{"formula": "NiAs-type CrSb", "sg": "P63/mmc", "case": "(10-10) surface, 6.8 Å film", "xc": "DFT-PBE", "magnetization M [Bohr magnetons per atom]": 1.51}
{"formula": "Sb₄SSe₂Te₃", "sg": "Cm, no. 8", "case": "nanosheet, 1 ML", "xc": "HSEsol", "calculated bandgap [eV]": 1.06}
{"formula": "InAl4P3As2", "sg": "R3m", "case": "(11-20) surface, 8.0 Å film", "xc": "DFT-PBE", "calculated bandgap [eV]": 1.32}
{"formula": "Sn3SiO8", "sg": "Cmmm", "case": "N substituting for O (next to 1 Si and 2 Sn), 1 in 16", "xc": "DFT-PBEsol", "substitution energy E_sub [eV]": 4.31}
{"formula": "hexagonal zinc telluride", "sg": "P6₃mc, no. 186", "xc": "DFT-PBEsol", "lattice constant a [angstrom]": 4.280, "unit-cell parameter c [angstrom]": 7.047, "volumetric mass density [g/cc]": 5.732, "mean nearest-neighbour (NN) spacing [angstrom]": 2.627, "shortest interatomic distance [angstrom]": 2.627, "measured": "a = 4.31, c = 7.09 Å (wurtzite, 298 K); ZnTe (zincblende, F-43m): density 5.7 g/cm³"}
{"formula": "B1 lanthanum monophosphide", "xc": "DFT-PBE", "remark": "doubtful", "mean density of states in a window of roughly ±0.2 eV centred on EF [states/eV per atom]": 0.118}
{"formula": "SnGeO₄", "sg": "I4₁md, no. 109", "case": "(110) facet, film 4.7 angstroms in thickness", "xc": "DFT-HSE06", "E_vac − E_CBM [eV]": 5.89}
{"formula": "Ta₂Si₃C₅", "sg": "R3m, no. 160", "case": "Ga_{Si} (site 3 of 3), 11.1% Ga doping", "xc": "DFT-PBEsol", "lattice constant a [angstrom]": 3.193, "unit-cell parameter c [angstrom]": 40.58, "⟨d⟩ from the doped site to its 4 NNs [angstrom]": 2.057, "lattice volume change on a per-atom basis [%]": 1.121}
{"formula": "MnP-type nickel monosilicide", "sg": "Pnma, no. 62", "case": "(001) facet, film 8.4 angstroms in thickness", "xc": "DFT-PBE", "mean nearest-neighbour (NN) spacing [angstrom]": 2.278, "film thickness t from the outermost nuclear positions [angstrom]": 6.938, "shortest interatomic distance [angstrom]": 2.243}
{"formula": "In₄TeSe₂S", "sg": "P3m1, no. 156", "case": "P_{Se} (site 2 of 2), 12.5% P doping", "xc": "PBE+D3(BJ)", "lattice constant a [angstrom]": 4.068, "unit-cell parameter c [angstrom]": 16.55, "⟨d⟩ from the doped site to its 3 NNs [angstrom]": 2.521, "lattice volume change on a per-atom basis [%]": -0.596}
{"formula": "wurtzite gallium mononitride", "sg": "P6₃mc, no. 186", "xc": "vdW-DF2", "calculated bandgap [eV]": 2.03, "measured": "band gap 3.5 eV (hexagonal, 0 K)"}
{"formula": "MgCdTe₂", "sg": "P3m1, no. 156", "case": "(112̄0) facet, film 4.6 angstroms in thickness", "xc": "DFT-PBE", "ionization energy [eV]": 5.80}
{"formula": "anatase-type zirconium(IV) oxide", "case": "(001) facet, film 8.1 angstroms in thickness", "xc": "DFT (LDA)", "ionization energy [eV]": 6.29}
{"formula": "In", "sg": "I4/mmm", "case": "(001) surface, 18.3 Å film", "xc": "DFT-PBEsol", "remark": "doubtful: it includes the strain energy of another functional's geometry", "specific surface energy [J/m^2]": 0.58, "measured": "In (I4/mmm): mean surface energy 0.63 J/m² (generally measured just below the melting point)"}
{"formula": "TaWS₃Se", "sg": "P3m1, no. 156", "case": "As_{S} (site 2 of 3), 1 out of 12", "xc": "r²SCAN+D3(BJ)", "remark": "doubtful", "mean density of states in a window of roughly ±0.4 eV centred on EF [states/eV per atom]": 0.438}
{"formula": "Si3C", "sg": "P-4m2", "case": "P substituting for Si (next to 2 C), 4.17% P", "xc": "DFT-PBEsol", "mean density of states in a window of roughly ±0.4 eV centred on EF [states/eV per atom]": 0.128}
{"formula": "HfGe2Si3N8", "sg": "Cm", "xc": "DFT-PBEsol", "mean interatomic distance between germanium and its 4 nearest neighbouring atoms [angstrom]": 1.942, "mean interatomic distance between hafnium and its 4 nearest neighbouring atoms [angstrom]": 2.085}
{"formula": "RbLaF₄", "sg": "R3̄m, no. 166", "xc": "DFT (LDA)", "lattice constant a [angstrom]": 4.152, "unit-cell parameter c [angstrom]": 21.31, "volumetric mass density [g/cc]": 4.703, "mean nearest-neighbour (NN) spacing [angstrom]": 2.398, "shortest interatomic distance [angstrom]": 2.252}
{"formula": "Mg₂H₂O₃", "sg": "P3̄m1, no. 164", "case": "nanosheet, thickness of 2 layers", "xc": "r²SCAN+D3(BJ)", "ionization energy [eV]": 3.99}
{"formula": "Li3In", "sg": "I4/mmm", "xc": "DFT-r2SCAN", "mean density of states in a window of roughly ±0.4 eV centred on EF [states/eV per atom]": 0.349}
{"formula": "PdNi", "sg": "P-6m2", "xc": "DFT-PBEsol", "lowest zone-center optical phonon frequency (negative if imaginary) [cm^-1]": 125.5}
{"formula": "4Hb-tantalum(IV) selenide", "case": "v_{Ta}× (site 2 of 2), supercell size: 36 atoms, chemical potential limit: Se-rich", "xc": "optB88-vdW", "remark": "doubtful: it includes the strain energy of another functional's geometry", "E_form [eV]": 1.40}
{"formula": "GeSi₇", "sg": "P4̄m2, no. 115", "case": "Oᵢ×, (001) biaxial strain ε = -3%, 32-atom cell, Si-rich limit", "xc": "DFT-PBEsol", "remark": "doubtful: it includes the strain energy of another functional's geometry", "E_form [eV]": -2.42}
{"formula": "w-boron nitride", "sg": "P6₃mc, no. 186", "case": "(112̄0) facet, film 10.2 angstroms in thickness", "xc": "HSEsol", "ionization energy [eV]": 7.64}
{"formula": "Na3As-type Rb3As", "sg": "P63/mmc", "xc": "DFT-PBE", "V/N [Å³ per atom]": 44.9}
{"formula": "wurtzite zinc monoxide", "xc": "DFT-r2SCAN", "V/N [Å³ per atom]": 11.8, "measured": "volume 11.90 Å³/atom (293 K, diffraction)"}
{"formula": "BaPbS₂", "sg": "R3̄m, no. 166", "case": "(112̄0) facet, film 4.3 angstroms in thickness", "xc": "DFT-PBE", "ionization energy [eV]": 4.18}
{"formula": "lutetium nickel borocarbide (LuNi₂B₂C)", "sg": "I4/mmm, no. 139", "case": "(100) facet, film 3.4 angstroms in thickness", "xc": "DFT-PBE", "remark": "doubtful: it includes the strain energy of another functional's geometry", "specific surface energy [J/m^2]": 2.19}
{"formula": "Hf2Zr3N5", "sg": "C2/m", "case": "neutral Hf vacancy, 30-atom cell", "xc": "r²SCAN+SOC", "mean density of states in a window of roughly ±0.4 eV centred on EF [states/eV per atom]": 0.236}
{"formula": "Mo2PAs3", "sg": "Cm", "case": "Si substituting for As (site 1 of 3), 5.56% Si", "xc": "DFT-r2SCAN", "mean density of states in a window of roughly ±0.4 eV centred on EF [states/eV per atom]": 0.299}
{"formula": "Al₃As₂P", "sg": "Cc, no. 9", "xc": "optB88-vdW", "remark": "doubtful: it includes the strain energy of another functional's geometry", "formation energy referenced to the F4̄3m phases of AlP and AlAs [meV atom⁻¹]": 2.952}
{"formula": "Cd₂HgSeTe₂", "sg": "P3m1, no. 156", "xc": "DFT-PBEsol", "ΔHf [eV/atom]": -0.33}